DFT results

When B2O3 (amorphous) is measured, the longitudinal speed of sound is 3.47 km/s (290 K) and the Debye temperature is 259 K (low-temperature limit). When B2O3 (amorphous, glass) is measured, the transverse speed of sound is 1.933 km/s (ultrasonic). DFT (r2SCAN) gives beta-B2O3 (Cmc21) a B/G ratio of 1.02, a speed of sound (longitudinal) of 11.4 km/s, a transverse sound velocity of 7.42 km/s, an average acoustic velocity of 8.13 km/s, a Debye temp. of 1240 K and an amorphous limit of the lattice thermal conductivity of 3.8 W m-1 K-1.
r2SCAN+rVV10 gives Cl5 K1 Pb2 (P21/c) a B/G ratio of 2.15, a speed of sound (longitudinal) of 3.11 km/s, a transverse sound velocity of 1.67 km/s, an average acoustic velocity of 1.86 km/s, a Debye temp. of 185 K and an amorphous limit of the lattice thermal conductivity of 0.40 W m-1 K-1.
DFT (r2SCAN) predicts that Li1 S2 Sb1 (R-3) has a B/G ratio of 1.44, a speed of sound (longitudinal) of 3.47 km/s, a transverse sound velocity of 2.08 km/s, an average acoustic velocity of 2.30 km/s, a Debye temp. of 244 K and an amorphous limit of the lattice thermal conductivity of 0.54 W m-1 K-1.
In experiments on O4 Rh1 Sr2 (I41/acd), the Debye temperature is 440 K (roughly, from the low-temperature heat capacity, on a single crystal). DFT (r2SCAN) gives O4 Rh1 Sr2 (I4/mmm) (remark: metallic, and in good metals electrons carry most of the heat) a B/G ratio of 2.03, a speed of sound (longitudinal) of 6.27 km/s, a transverse sound velocity of 3.42 km/s, an average acoustic velocity of 3.81 km/s, a Debye temp. of 475 K and an amorphous limit of the lattice thermal conductivity of 1.3 W m-1 K-1.
DFT (r2SCAN) gives CoNi2 (C2/m) (remark: metallic, and in good metals electrons carry most of the heat) a B/G ratio of 2.32, a speed of sound (longitudinal) of 6.16 km/s, a transverse sound velocity of 3.22 km/s, an average acoustic velocity of 3.60 km/s, a Debye temp. of 489 K and an amorphous limit of the lattice thermal conductivity of 1.5 W m-1 K-1.
DFT (r2SCAN) predicts that Mo2 Na2 O7 (Cmce) has a B/G ratio of 1.90, a speed of sound (longitudinal) of 4.82 km/s, a transverse sound velocity of 2.68 km/s, an average acoustic velocity of 2.99 km/s, a Debye temp. of 367 K and an amorphous limit of the lattice thermal conductivity of 0.96 W m-1 K-1.
DFT (r2SCAN) gives Cs1 O11 P3 U1 (P21/c) a B/G ratio of 2.20, a speed of sound (longitudinal) of 3.93 km/s, a transverse sound velocity of 2.09 km/s, an average acoustic velocity of 2.34 km/s, a Debye temp. of 278 K and an amorphous limit of the lattice thermal conductivity of 0.72 W m-1 K-1.
r2SCAN+rVV10 gives CsPdH (Cmcm) a B/G ratio of 3.17, a speed of sound (longitudinal) of 2.37 km/s, a transverse sound velocity of 1.12 km/s, an average acoustic velocity of 1.26 km/s, a Debye temp. of 127 K and an amorphous limit of the lattice thermal conductivity of 0.30 W m-1 K-1.
DFT (r2SCAN) gives Ca3PtZn8 (R-3m) (remark: metallic, and in good metals electrons carry most of the heat) a B/G ratio of 1.94, a speed of sound (longitudinal) of 4.37 km/s, a transverse sound velocity of 2.42 km/s, an average acoustic velocity of 2.70 km/s, a Debye temp. of 306 K and an amorphous limit of the lattice thermal conductivity of 0.75 W m-1 K-1.
r2SCAN+rVV10 predicts that Ba4 Bi1 S2 (Cmcm) has a B/G ratio of 1.90, a speed of sound (longitudinal) of 3.33 km/s, a transverse sound velocity of 1.85 km/s, an average acoustic velocity of 2.06 km/s, a Debye temp. of 181 K and an amorphous limit of the lattice thermal conductivity of 0.34 W m-1 K-1.
DFT (r2SCAN) predicts that Au1 Pd2 Pt1 Sc4 (R-3m) (remark: metallic, and in good metals electrons carry most of the heat) has a B/G ratio of 3.04, a speed of sound (longitudinal) of 4.52 km/s, a transverse sound velocity of 2.16 km/s, an average acoustic velocity of 2.43 km/s, a Debye temp. of 275 K and an amorphous limit of the lattice thermal conductivity of 0.71 W m-1 K-1.
r2SCAN+rVV10 predicts that 3BS (Pb4O2(SO4)(OH)2) has a B/G ratio of 3.34, a speed of sound (longitudinal) of 2.57 km/s, a transverse sound velocity of 1.19 km/s, an average acoustic velocity of 1.34 km/s, a Debye temp. of 161 K and an amorphous limit of the lattice thermal conductivity of 0.45 W m-1 K-1.
r2SCAN+U gives O24 P6 Ta3 Ti1 (P1) a B/G ratio of 2.01, a speed of sound (longitudinal) of 5.53 km/s, a transverse sound velocity of 3.02 km/s, an average acoustic velocity of 3.37 km/s, a Debye temp. of 414 K and an amorphous limit of the lattice thermal conductivity of 1.1 W m-1 K-1.
DFT (r2SCAN) predicts that Pd1 Y2 Zn3 (Pmm2) (remark: metallic, and in good metals electrons carry most of the heat) has a B/G ratio of 2.56, a speed of sound (longitudinal) of 4.28 km/s, a transverse sound velocity of 2.17 km/s, an average acoustic velocity of 2.43 km/s, a Debye temp. of 266 K and an amorphous limit of the lattice thermal conductivity of 0.65 W m-1 K-1.
r2SCAN+rVV10 gives C8H7BrO (Cc) a B/G ratio of 2.64, a speed of sound (longitudinal) of 3.14 km/s, a transverse sound velocity of 1.58 km/s, an average acoustic velocity of 1.77 km/s, a Debye temp. of 240 K and an amorphous limit of the lattice thermal conductivity of 0.73 W m-1 K-1.
DFT (r2SCAN) gives Co1 Ir5 (C2/m) (remark: metallic, and in good metals electrons carry most of the heat) a B/G ratio of 1.62, a speed of sound (longitudinal) of 5.46 km/s, a transverse sound velocity of 3.18 km/s, an average acoustic velocity of 3.53 km/s, a Debye temp. of 438 K and an amorphous limit of the lattice thermal conductivity of 1.1 W m-1 K-1.
r2SCAN+U predicts that Ni3(SeO3)3·H2O (P-1) has a B/G ratio of 1.60, a speed of sound (longitudinal) of 4.48 km/s, a transverse sound velocity of 2.62 km/s, an average acoustic velocity of 2.90 km/s, a Debye temp. of 375 K and an amorphous limit of the lattice thermal conductivity of 1.0 W m-1 K-1.
r2SCAN+U predicts that NiCo3F8 (P1) has a B/G ratio of 4.39, a speed of sound (longitudinal) of 5.27 km/s, a transverse sound velocity of 2.20 km/s, an average acoustic velocity of 2.49 km/s, a Debye temp. of 311 K and an amorphous limit of the lattice thermal conductivity of 0.95 W m-1 K-1.
DFT (r2SCAN) predicts that Hf2PdAl3 (P63/mmc) (remark: metallic, and in good metals electrons carry most of the heat) has a B/G ratio of 1.55, a speed of sound (longitudinal) of 5.40 km/s, a transverse sound velocity of 3.18 km/s, an average acoustic velocity of 3.53 km/s, a Debye temp. of 409 K and an amorphous limit of the lattice thermal conductivity of 1.0 W m-1 K-1.
r2SCAN+rVV10 predicts that C8H12Li2N2O13 (P21/m) has a B/G ratio of 1.98, a speed of sound (longitudinal) of 5.24 km/s, a transverse sound velocity of 2.88 km/s, an average acoustic velocity of 3.21 km/s, a Debye temp. of 465 K and an amorphous limit of the lattice thermal conductivity of 1.4 W m-1 K-1.
DFT (r2SCAN) predicts that Nd2Cu(SO4)2(TeO3)2 (P-1) has a B/G ratio of 1.73, a speed of sound (longitudinal) of 4.29 km/s, a transverse sound velocity of 2.45 km/s, an average acoustic velocity of 2.72 km/s, a Debye temp. of 336 K and an amorphous limit of the lattice thermal conductivity of 0.88 W m-1 K-1.
DFT (r2SCAN) gives Au1 Sr4 (Pm-3m) (remark: metallic, and in good metals electrons carry most of the heat) a B/G ratio of 1.80, a speed of sound (longitudinal) of 2.98 km/s, a transverse sound velocity of 1.68 km/s, an average acoustic velocity of 1.87 km/s, a Debye temp. of 154 K and an amorphous limit of the lattice thermal conductivity of 0.27 W m-1 K-1.
DFT (r2SCAN) gives MgPd14Sn (P4/mmm) (remark: metallic, and in good metals electrons carry most of the heat) a B/G ratio of 3.67, a speed of sound (longitudinal) of 4.58 km/s, a transverse sound velocity of 2.05 km/s, an average acoustic velocity of 2.31 km/s, a Debye temp. of 277 K and an amorphous limit of the lattice thermal conductivity of 0.79 W m-1 K-1.
r2SCAN+U predicts that Fe2 O18 Se6 Zn3 (P21/c) has a B/G ratio of 1.99, a speed of sound (longitudinal) of 4.50 km/s, a transverse sound velocity of 2.47 km/s, an average acoustic velocity of 2.75 km/s, a Debye temp. of 342 K and an amorphous limit of the lattice thermal conductivity of 0.91 W m-1 K-1.